DFT results

Task: estimate the WC result for LaSi2 (lanthanum disilicide) [P63mc].
Answer: mean density of states in a window of roughly ±0.2 eV centred on E_F 0.563 states/eV per atom

Q: What does r2SCAN give for Al6P5As [P3m1]?
A: The heat of formation is -0.7 eV per atom.

Task: estimate the r²SCAN+rVV10 result for WNi2Al [P4/mmm].
Answer: cell volume per atom 12 Å^3/atom

Q: What does r2SCAN give for Zn2SSe [I-42d]?
A: The one-third of the trace of the high-frequency dielectric tensor is 5.915, the n_∞ (orientational average) is 2.432 and the refractive index difference n_e − n_o is 0.002.

Q: What does PBEsol give for TiZrInGa [P4mm]?
A: The θ_D from elastic constants is 359.7 K.

Task: estimate the r2SCAN result for V4In3 [P6/mmm] (remark: not the ground state; doubtful).
Answer: elastic stiffness constant C33 244.8 GPa, elastic stiffness constant C44 73.77 GPa, ν_VRH 0.387, longitudinal wave velocity of the polycrystalline aggregate 4.590 km/s, S-wave velocity of the polycrystalline material 1.971 km/s and θ_D from elastic constants 256.1 K

Task: estimate the vdW-DF3-opt1 result for Mg2ScZrAu2Cu2 [P-4m2] (remark: doubtful: it includes the strain energy of another functional's geometry).
Answer: heat of formation -0.5 eV per atom

Task: estimate the PET-OMat-S (machine-learned potential) result for tetragonal perovskite SRO [I4/mcm] (biaxially strained by -0.5% in the (110) plane).
Answer: frequency of the lowest Γ-point optical mode (negative values denote imaginary frequencies) -83.07 cm-1

Task: estimate the HSE06 result for CrB-type calcium monosilicide [Cmcm] (ε = -3% along [100], all other strain components zero).
Answer: frequency of the lowest Γ-point optical mode (negative values denote imaginary frequencies) 156.0 cm-1

Task: estimate the MS1 result for W2MoS5Te [Cm].
Answer: calculated band gap E_g 1.2 eV

As measured, TiN (Fm-3m) has a volume of 9.51 Å³/atom (diffraction).
Q: What does MS-PBEl give for rock-salt titanium mononitride [Fm-3m]?
A: The cell volume per atom is 10 Å^3/atom.

Task: estimate the SevenNet-0 (machine-learned potential) result for Nb3Hg [Pm-3n].
Answer: longitudinal wave velocity of the polycrystalline aggregate 4.713 km/s, S-wave velocity of the polycrystalline material 2.019 km/s and θ_D from elastic constants 255.8 K

Q: What does r2SCAN give for ZrAu [P4/mmm]?
A: The in-plane ρλ product is 5.640 10⁻¹⁶ Ω m² and the c-axis resistivity–mean free path product is 8.095 10⁻¹⁶ Ω m².

Q: What does PBEsol give for CaMgYZn [P4mm]?
A: The calculated band gap E_g is 0.0 eV.

Task: estimate the PET-OMAD-S (machine-learned potential) result for La2Pd2GeAs [P-6m2].
Answer: frequency of the lowest Γ-point optical mode (negative values denote imaginary frequencies) -43.26 cm-1

Q: What does vdW-DF-cx give for MgZnAl4O8 [R3m]?
A: The calculated lowest direct bandgap is 4.056 eV.